Relaxed structures from a DFT study of Ru on Te's site in TeO2 (P41212)

They can include metastable forms and reference structures, such as a clean host or a free molecule. Learned potentials proposed many of the starting structures, and made any amorphous part.

A periodic cell (32 O, 1 Ru and 15 Te atoms, charge +4), relaxed in DD-RSH-CAM with forces of up to 0.19 eV/Å left:
48
Lattice="-9.6885 0 0 0 -9.6885 0 -4.8443 -4.8443 7.7035" pbc="T T T"
Te -4.967 -4.678 0.104
Te -9.475 -4.551 0.108
Ru -9.705 -9.395 0.383
O -3.228 -1.057 0.399
O -3.293 -5.689 0.516
O -7.907 -5.843 0.624
O -7.954 -0.85 0.966
O -10.392 -1.013 1.121
O -4.145 -8.232 1.239
O -8.967 -3.389 1.443
O -4.33 -3.433 1.351
O -9.263 -8.278 1.552
Te -2.644 -6.936 1.745
Te -2.766 -2.317 1.659
Te -7.29 -6.918 1.981
Te -7.29 -2.183 1.972
O -5.894 -10.423 2.391
O -10.951 -5.531 2.41
O -5.944 -5.537 2.43
O -3.398 -11.221 3.211
O -3.616 -6.563 3.272
O -8.392 -6.483 3.388
O -8.044 -11.609 3.802
Te -4.926 -9.908 3.855
Te -4.897 -5.089 3.927
Te -9.917 -5.03 3.876
Te -9.731 -9.588 4.416
O -6.634 -8.752 4.43
O -6.527 -4.054 4.524
O -11.573 -3.92 4.529
O -11.368 -8.677 4.602
O -5.46 -11.257 5.027
O -10.421 -11.155 5.111
O -5.374 -6.416 5.144
O -10.369 -6.299 5.154
Te -7.183 -12.272 5.406
Te -11.931 -12.228 5.677
Te -6.948 -7.398 5.652
Te -11.987 -7.356 5.849
O -8.932 -9.155 6.078
O -8.672 -3.981 6.096
O -13.278 -8.862 6.362
O -13.629 -4.573 6.696
O -11.035 -12.739 7.193
O -6.166 -8.084 7.172
O -10.933 -7.85 7.286
O -6.229 -13.478 7.486
Te -9.59 -14.229 7.611

A periodic cell (32 O, 1 Ru and 15 Te atoms, charge +4), relaxed in DD-RSH-CAM with forces of up to 0.35 eV/Å left:
48
Lattice="-9.6885 0 0 0 -9.6885 0 -4.8443 -4.8443 7.7035" pbc="T T T"
Te -4.961 -4.711 0.131
Te -9.5 -4.542 0.122
Ru -9.48 -9.441 0.35
O -3.223 -1.037 0.463
O -3.286 -5.693 0.562
O -7.908 -5.806 0.651
O -7.916 -0.917 0.83
O -0.763 -0.971 1.079
O -4.191 -8.209 1.259
O -4.351 -3.433 1.357
O -9.005 -3.34 1.444
O -9.153 -8.277 1.528
Te -2.791 -2.333 1.693
Te -2.663 -6.968 1.789
Te -7.272 -6.893 1.991
Te -7.302 -2.224 1.964
O -5.944 -10.43 2.398
O -10.928 -5.543 2.421
O -5.931 -5.505 2.432
O -3.44 -11.254 3.245
O -3.626 -6.555 3.315
O -8.362 -6.471 3.41
O -8.049 -11.613 3.744
Te -4.972 -9.916 3.867
Te -4.9 -5.076 3.949
Te -9.918 -5.041 3.891
Te -9.724 -9.572 4.426
O -6.662 -8.763 4.449
O -6.549 -4.038 4.507
O -11.577 -3.929 4.527
O -11.388 -8.719 4.635
O -10.39 -11.187 5.026
O -5.48 -11.258 5.055
O -5.411 -6.414 5.142
O -10.371 -6.334 5.149
Te -7.199 -12.273 5.418
Te -11.912 -12.207 5.645
Te -6.968 -7.397 5.666
Te -11.991 -7.373 5.862
O -8.932 -9.182 6.102
O -8.635 -4.026 6.141
O -13.313 -8.862 6.37
O -13.629 -4.514 6.523
O -11.02 -12.728 7.165
O -6.183 -8.093 7.18
O -10.945 -7.883 7.294
O -6.158 -13.302 7.425
Te -9.603 -14.228 7.634

A periodic cell (32 O and 16 Te atoms), relaxed in HSE06 with forces of up to 0.15 eV/Å left:
48
Lattice="-9.6885 0 0 0 -9.6885 0 -4.8443 -4.8443 7.7035" pbc="T T T"
Te -9.525 -9.534 0
Te -4.678 -9.533 0.005
O -7.958 -5.998 0.51
O -3.129 -6.011 0.523
O -3.111 -1.158 0.511
O -7.964 -1.148 0.542
O -9.006 -8.404 1.402
O -4.149 -8.435 1.427
O -8.989 -3.573 1.401
O -4.156 -3.572 1.406
Te -7.435 -7.115 1.917
Te -2.584 -7.109 1.939
Te -7.425 -2.267 1.933
Te -2.588 -2.272 1.923
O -10.95 -10.383 2.441
O -10.963 -5.521 2.444
O -6.105 -5.531 2.433
O -6.124 -10.367 2.452
O -3.695 -11.433 3.331
O -8.537 -6.582 3.33
O -3.69 -6.588 3.349
O -8.538 -11.448 3.352
Te -9.842 -9.858 3.851
Te -4.999 -9.846 3.852
Te -9.848 -5.004 3.852
Te -5.015 -4.995 3.851
O -6.602 -3.686 4.341
O -11.433 -8.531 4.352
O -6.584 -8.54 4.372
O -11.424 -3.694 4.372
O -5.521 -10.968 5.255
O -10.376 -10.948 5.267
O -10.363 -6.119 5.26
O -5.542 -6.101 5.262
Te -11.957 -12.28 5.785
Te -7.111 -12.27 5.766
Te -11.951 -7.43 5.765
Te -7.115 -7.433 5.78
O -13.278 -8.996 6.275
O -8.411 -9.004 6.297
O -13.242 -4.167 6.302
O -8.413 -4.145 6.301
O -10.838 -12.802 7.191
O -5.983 -12.815 7.161
O -10.851 -7.977 7.178
O -5.998 -7.954 7.191
Te -14.377 -9.524 7.695
Te -9.529 -9.532 7.702
